{"compound": "CdSiCS", "space_group": "P3m1", "method": "MACE-MPA-0 (machine-learned potential)", "remark": "without LO-TO splitting", "ω_max(Γ) [cm-1]": 697}
{"compound": "hcp zirconium", "method": "vdW-DF", "remark": "without LO-TO splitting", "ω_max(Γ) [cm-1]": 152}
{"compound": "CuPt-ordered InGaAs2", "space_group": "R3m", "method": "GGA-PBEsol", "remark": "without LO-TO splitting", "ω_max(Γ) [cm-1]": 251}
{"compound": "RbTiOSe", "space_group": "Pmm2, No. 25", "method": "MACE-MPA-0 (machine-learned potential)", "remark": "without LO-TO splitting", "ω_max(Γ) [cm-1]": 356}
{"compound": "Fe2PtPdNi4", "space_group": "Pmmm", "method": "PET-OMat-S (machine-learned potential)", "remark": "without LO-TO splitting", "ω_max(Γ) [cm-1]": 245}
{"compound": "rhombohedral cesium germanium iodide", "system": "+1% (11-20) biaxial strain, out-of-plane dimension fixed", "method": "GGA-PBEsol", "remark": "without LO-TO splitting", "ω_max(Γ) [cm-1]": 134}
{"compound": "HgZn2O3", "space_group": "R3", "method": "SevenNet-0+D3(BJ) (machine-learned potential)", "remark": "without LO-TO splitting", "ω_max(Γ) [cm-1]": 518}
{"compound": "In₂Ga₂Se₃Te", "space_group": "P3m1, No. 156", "method": "PBE+D3(BJ)", "remark": "without LO-TO splitting", "ω_max(Γ) [cm-1]": 257}
{"compound": "Mn₂FeCo", "space_group": "Pmmm, No. 47", "method": "SevenNet-l3i5 (machine-learned potential)", "remark": "doubtful: it relaxed to a cell whose proportions differ from the given one's by over 8%; without LO-TO splitting", "ω_max(Γ) [cm-1]": 320}
{"compound": "ScBN₂", "space_group": "P4/mmm, No. 123", "method": "PET-OMAD-S (machine-learned potential)", "remark": "without LO-TO splitting", "ω_max(Γ) [cm-1]": 745}
{"compound": "MoSTe", "system": "sheet, -2% biaxial strain in its plane", "method": "GGA-PBE", "remark": "without LO-TO splitting", "ω_max(Γ) [cm-1]": 412}
{"compound": "PbSnMgS₃", "space_group": "I4mm, No. 107", "method": "PET-OMAD-S (machine-learned potential)", "remark": "without LO-TO splitting", "ω_max(Γ) [cm-1]": 324}
{"compound": "LiNiAl2", "space_group": "Fm-3m", "system": "at 4 GPa", "method": "LDA", "remark": "without LO-TO splitting", "ω_max(Γ) [cm-1]": 513}
{"compound": "LaCuZn", "space_group": "Imm2, No. 44", "method": "PBE+D3(BJ)", "remark": "without LO-TO splitting", "ω_max(Γ) [cm-1]": 183}
{"compound": "CoPt₂Fe", "space_group": "Pmmm, No. 47", "method": "MACE-MPA-0 (machine-learned potential)", "remark": "without LO-TO splitting", "ω_max(Γ) [cm-1]": 207}
{"compound": "lithium chloride", "space_group": "P6₃mc, No. 186", "method": "GGA-PBEsol", "remark": "without LO-TO splitting", "ω_max(Γ) [cm-1]": 368, "experiment": "LiCl (Fm-3m): highest zone-centre phonon = 201 cm⁻¹ (film, far-infrared transmission)"}